Computed values

lonsdaleite (C) in P63/mmc, No. 194 (biaxial ε_∥ = -1%, (0001) plane) was studied in PBE, where its volume per atom equals 5.6 A^3/atom. When unstrained C (P63/mmc) is measured, the volume is 5.56 Å³/atom (diffraction). Within PET-OMat-S (machine-learned potential), ReB2 in Pmmn is found to have a volume per atom of 9.2 A^3/atom. Experiment gives ReB2 (P63/mmc) a volume of 9.08 Å³/atom (diffraction). HfWTi2O8 in C222 was studied in PBEsol, where its volume per atom equals 12.4 A^3/atom. Within MACE-MPA-0 (machine-learned potential), Ge2HfZrO6 in I4mm, No. 107 (pressure: 6 GPa) is found to have a volume per atom of 13.9 A^3/atom. Ru2Ta4C3N3 in P-62m, No. 189 (biaxial ε_∥ = -3%, (10-10) plane) was studied in PBEsol, where its volume per atom equals 10.1 A^3/atom. Within PET-OMat-S (machine-learned potential), W2TiVO8 in Immm (+2.4% biaxial strain in the (001) plane) (remark: not the ground state; doubtful: it relaxed to a cell whose proportions differ from the given one's by over 8%) is found to have a volume per atom of 11.9 A^3/atom. Within PBE, In5PAs2Sb2 in R3m, No. 160 (biaxial ε_∥ = +2%, (0001) plane) is found to have a volume per atom of 32.5 A^3/atom. Within MACE-MPA-0 (machine-learned potential), TiGeSi in Fdd2 (+0.5% uniaxial strain along [010]) is found to have a volume per atom of 15.1 A^3/atom. zinc-blende CdS in F-43m (+3% uniaxial strain along [001]) was studied in PET-OMAD-S (machine-learned potential), where its volume per atom equals 24.8 A^3/atom. Measurements on unstrained CdS (F-43m) find a volume of 24.81 Å³/atom (diffraction). Within PBE+D3(BJ), Mo3WS8 in Pmm2, No. 25 (biaxial ε_∥ = -2.4%, (010) plane) is found to have a volume per atom of 16.6 A^3/atom. AgNaTe in P4/nmm, No. 129 was studied in LDA, where its volume per atom equals 23.7 A^3/atom. ZnMnSeTe in Pm was studied in MACE-MPA-0 (machine-learned potential), where its volume per atom equals 22.0 A^3/atom. Within PBE, 4H-Ge in P63/mmc, No. 194 (biaxial ε_∥ = +4.5%, (0001) plane) is found to have a volume per atom of 25.8 A^3/atom. Measurements on unstrained Ge (Fd-3m) find a volume of 22.64 Å³/atom (298 K, diffraction). PtTiS4 in P2/m, No. 10 was studied in PBE+D3(BJ), where its volume per atom equals 18.2 A^3/atom. double perovskite NbScBa2O6 was studied in MACE-MPA-0 (machine-learned potential), where its volume per atom equals 14.4 A^3/atom. Within r2SCAN+rVV10, Zn2Cd2S3Se in P3m1, No. 156 (biaxial ε_∥ = +1.5%, (0001) plane) is found to have a volume per atom of 23.3 A^3/atom. Within r²SCAN, columbite TiO2 is found to have a volume per atom of 10.3 A^3/atom. When TiO2 (P42/mnm) is measured, the volume is 10.41 Å³/atom (diffraction). Within PET-MAD-S 1.6 (machine-learned potential), Mo2C in Pbcn, No. 60 (+1.5% strain applied along the [100] axis) is found to have a volume per atom of 12.5 A^3/atom. ThB2C in R-3m was studied in r2SCAN+SOC, where its volume per atom equals 12.4 A^3/atom. CoI2 in C2/m was studied in rVV10, where its volume per atom equals 28.4 A^3/atom. SiGe in R-3m, No. 166 was studied in MACE-MPA-0 (machine-learned potential), where its volume per atom equals 21.7 A^3/atom. B5AlP4As2 in Cm, No. 8 was studied in GFN1-xTB (tight binding), where its volume per atom equals 13.7 A^3/atom. Within PBEsol, CrF2 in P21/c, No. 14 (+2.25% strain applied along the [100] axis) is found to have a volume per atom of 13.1 A^3/atom. When unstrained CrF2 (P21/c) is measured, the volume is 12.96 Å³/atom (diffraction). SnMgSi2O7 in C2, No. 5 was studied in r²SCAN, where its volume per atom equals 11.3 A^3/atom.